Simulation summary

trigonal CoBi2O6 (P-31m, #162), +2.4% [0001] uniaxial strain / r²SCAN (remark: without LO-TO splitting) / top optical phonon: 510 cm-1
monoclinic La2Bi2O4SeS (Pm, #6) / r²SCAN+D4 / highest zone-centre vibration of the computed cell: 443.7 cm⁻¹ / energy of mixing from LaBiO2Se and LaBiO2S in the P21/m structure: 2.913 meV/atom
1T-TiSe2 (P-3m1) / DFT-LDA / volume: 19.8 Å³/atom; vs experiment: volume 21.60 Å³/atom (diffraction)
tetragonal WGe2 (I4/mmm, #139), biaxial ε_∥ = +1%, (001) plane / r²SCAN / strain normal to the (001) plane: -0.429 %
monoclinic CrBiO4 (C2/c, #15) / AM05 / net moment: 0.17 μB/atom
InAsO4 (I-4) / SevenNet-0 (machine-learned potential) (remark: without LO-TO splitting) / top optical phonon: 832 cm-1
tetragonal ZnSiP2 (P-4m2, #115) / HSE / density: 3.389 g/cm³ / mean distance to the nearest neighbour: 2.297 Å / mean distance from Si to its 4 nearest neighbours: 2.280 Å; vs experiment: ZnSiP2 (I-42d): density 3.39 g/cm³ (X-ray)
trigonal Ba3Mg2Cu2P4 (P-3m1, #164) / MACE-MPA-0 (machine-learned potential) / volume: 24.2 Å³/atom
HP3-SiS2 / r²SCAN / energy of formation: -0.76 eV/atom; vs experiment: SiS2 (Ibam): formation enthalpy -250 kJ/mol (298 K, thermochemical tables)
Se4O9 (R-3) / MACE-MPA-0+D3(BJ) (machine-learned potential) / lowest optical phonon at the zone centre (negative if imaginary): 61.48 cm⁻¹
orthorhombic Au2GeSe3 (Imm2, #44) / r²SCAN+SOC / volume: 25.2 Å³/atom
tetragonal Ca4AuCu (I422, #97), biaxial ε_∥ = -1%, (001) plane / r²SCAN (remark: without LO-TO splitting) / top optical phonon: 201 cm-1
Ti2RhPtGa2 (P-6m2) / GGA-PBEsol / lattice constant a: 4.374 Å / lattice constant c: 5.269 Å / density: 10.14 g/cm³ / mean distance to the nearest neighbour: 2.538 Å
orthorhombic Hf3ZrTi2Au3Cu3 (Cmm2, #35), +2.4% [001] uniaxial strain / r²SCAN / lowest optical phonon at the zone centre (negative if imaginary): 55.97 cm⁻¹
delafossite AgInO2 (R-3m, #166) / GGA-PBEsol (remark: doubtful) / lattice thermal conductivity across the c axis at 300 K: 14.85 W/(m K) / lattice thermal conductivity along the c axis at 300 K: 21.59 W/(m K)
tetragonal BaGa4Al3 (P4/mmm, #123) / AM05 / density of states within about 0.2 eV of the Fermi level: 0.286 states/eV per atom